Crystal; Symmetry; System; Theory; Remark; Formation energy per atom [eV atom⁻¹]; experimental value
MnTe2; Fd-3m; -; r²SCAN; doubtful: it includes the strain energy of another functional's geometry; -0.40; MnTe2 (Pa-3): formation enthalpy = -125 kJ/mol (at 298 K, from electromotive forces at 300–450 K)
monoclinic Y2ScInN4; No. 10; -; LDA; -; -1.65; -
orthorhombic KLiTa2O6; No. 25; -; PBE; doubtful: it includes the strain energy of another functional's geometry; -2.66; -
cubic Li2Mg; No. 227; -; LDA; -; -0.01; -
trigonal CSi5; No. 156; -; revTPSS; -; 0.24; -
Tl3Cu5O4; C2; -; PBEsol; -; -0.45; -
Ti5Nb2N7; C2/m; C2/m order with 33% unlike pairs; LDA; -; -2.19; -
defect chalcopyrite cadmium thiogallate; -; -; PBE; -; -0.68; -
MnFePtNi; Pmmm; -; r²SCAN; doubtful: it includes the strain energy of another functional's geometry; -0.31; -
CuInSe2; -; sheet; PET-MAD-S 1.6+D3(BJ) (machine-learned potential); -; -0.26; -
Ga2CO; P3m1; -; PBE; -; -0.46; -
In2GaAlSbAs3; Cm; -; PBEsol+D3(BJ); doubtful: it includes the strain energy of another functional's geometry; -0.12; -
Sc2Fe3Ga; P63/mmc; -; PW91; doubtful: it includes the strain energy of another functional's geometry; -0.34; -
orthorhombic AlB7As8; No. 25; -; PET-MAD-S 1.6+D3(BJ) (machine-learned potential); -; 0.31; -
monoclinic Rb2TaNbO6; No. 6; -; PBEsol; -; -2.63; -
Rb4Sb3Br3; Cm; -; PBE; -; -1.09; -
monoclinic InGaSiO4; No. 12; -; LAK; doubtful: it includes the strain energy of another functional's geometry; -1.98; -
Pb2GeSi; C2/m; -; PBE; -; 0.29; -
cubic Mn3InC; No. 221; ferromagnetic configuration; PW91; doubtful: it includes the strain energy of another functional's geometry; 0.02; -
tetragonal ThCu2Si2; No. 129; -; PET-MAD-S 1.6 (machine-learned potential); -; -0.54; -
hexagonal Sc5NiSb3; No. 193; -; LAK; doubtful: it includes the strain energy of another functional's geometry; -0.71; -
Ag2GeO3; Cmc21; -; LDA; doubtful: it includes the strain energy of another functional's geometry; -1.00; -
tetragonal HfTiO4 (hafnium titanate); No. 115; -; r²SCAN; doubtful: it includes the strain energy of another functional's geometry; -3.50; HfTiO4 (orthorhombic alpha-PbO2 type, disordered, Pbcn): formation enthalpy = -3.513 eV/atom (powder, 298 K, oxide-melt solution calorimetry with tabulated oxide enthalpies)
hexagonal BeLa2As2Te; No. 187; -; PW91; -; -0.88; -